Computed values

| Formula | Symmetry | System | Method | Theoretical band gap [eV] | observed |
|---|---|---|---|---|---|
| aluminum gallium oxide AlGa3O6 | R3, No. 146 | -1% biaxial strain in the (0001) plane | HSE06@PBE | 4.9 | Al0.5Ga1.5O3 (alloy, monoclinic beta, C2/m): band gap 5.15 eV (film, XPS energy loss onset) |
| SnSi3O8 | Immm | - | r²SCAN+rVV10 | 4.4 | - |